Computed values

PBE, unrelaxed run on NaCrH4 in P21 finished: average altermagnetic spin splitting (PBE) = 0.043 eV, maximum altermagnetic spin splitting (PBE) = 0.26 eV, largest PBE site magnetic moment = 1.99 Bohr magnetons
r2SCAN+U run on MnGeO3 in C2/c finished: max. atomic moment = 4.23 Bohr magnetons, spontaneous magnetization = 0.00 T, ferromagnetic stabilization energy relative to the lowest competing magnetic order = -14 meV per magnetic atom; vs experiment: ordered moment 4.29 μB (for Mn, 4 K, neutron powder diffraction)
HSE06 run on Rb2AgInCl6 double perovskite in Fm-3m finished: calculated min. direct gap = 2.33 eV
HSE06 run on Na5Ag2Cl7 in I4/mmm finished: calculated band gap = 3.41 eV
r2SCAN+U run on CdNi2O3 in P21/m finished: max. atomic moment = 1.68 Bohr magnetons, spontaneous magnetization = 0.00 T, ferromagnetic stabilization energy relative to the lowest competing magnetic order = -42 meV per magnetic atom
DD-RSH-CAM with spin-orbit coupling run on Zn4Te3S in I-42m finished: calculated band gap = 2.46 eV
r2SCAN+U run on CsFeRu2O8 in C2/m (remark: the magnetic order is undecided) finished: magnetization M = 0.00 Bohr magnetons per atom
r2SCAN run on EuNi5As3 in Cmcm (remark: the magnetic order is undecided) finished: max. atomic moment = 6.76 Bohr magnetons, spontaneous magnetization = 0.00 T, magnitude of the spin polarization at the Fermi level = 0.0 %, ferromagnetic stabilization energy relative to the lowest competing magnetic order = 0.0 meV per magnetic atom; vs experiment: saturation moment per atom 0.82 μB (orthorhombic LaCo5P3-type, in a saturating field, isothermal magnetisation)
r2SCAN+rVV10 run on half-Heusler LiBeAs finished: modulus of rigidity (G) = 54 GPa, elastic modulus (E) = 130 GPa
r2SCAN run on PbPSe3 in P2_1/c finished: cell volume per atom = 26.8 Å3/atom
r2SCANh run on Cs2Li2TiS4 in C222 finished: formation energy = -1.65 eV/atom
r2SCANh run on defect chalcopyrite HgGa2S4 in I-4 finished: cell volume per atom = 22.8 Å3/atom; vs experiment: volume 22.21 Å³/atom (diffraction)
PBE run on BeAl2O4 in P-4 finished: cell volume per atom = 8.5 Å3/atom; vs experiment: BeAl2O4 (Pnma): volume 8.14 Å³/atom (diffraction)
r2SCAN run on NaSbSe2 in P-1 finished: magnetization M = 0.00 Bohr magnetons per atom
r2SCAN run on β-CrPO4 finished: theoretical density = 3.95 g/cm3, E_coh = 5.46 eV/atom
r2SCAN run on NiRh2S4 in Fd-3m finished: cell volume per atom = 16.2 Å3/atom
PBE run on CsRbAu2 in R-3m finished: theoretical density = 5.28 g/cm3, energy relative to the most stable decomposition products = 12 meV per atom, E_coh = 2.18 eV/atom
r2SCAN+rVV10 run on Sr2PI in R-3m finished: theoretical density = 4.05 g/cm3, energy relative to the most stable decomposition products = -93 meV per atom, E_coh = 3.90 eV/atom
r2SCAN+U+rVV10 run on YMnO3 in Cc finished: theoretical density = 5.59 g/cm3, energy relative to the most stable decomposition products = 72 meV per atom, density of states at the Fermi energy = 0.04 per eV per atom; vs experiment: YMnO3 (hexagonal, P63cm): density 5.14 g/cm³ (single crystal)
DD-r2SCANH with spin-orbit coupling run on CsRbZrF6 in F-43m finished: calculated band gap = 13.10 eV
r2SCAN run on LaAlH6 in R-3m finished: theoretical density = 3.76 g/cm3, E_coh = 3.02 eV/atom
r2SCAN run on LuV2Si2C in P4/mmm finished: theoretical density = 6.76 g/cm3, E_coh = 5.72 eV/atom, density of states at the Fermi energy = 0.348 per eV per atom
HSE06 run on RbAuCl3 in P2_1/c finished: calculated band gap = 1.27 eV
PBE run on Pt4B3 in Cm finished: theoretical density = 13.86 g/cm3, energy relative to the most stable decomposition products = 98 meV per atom, E_coh = 5.96 eV/atom, density of states at the Fermi energy = 0.24 per eV per atom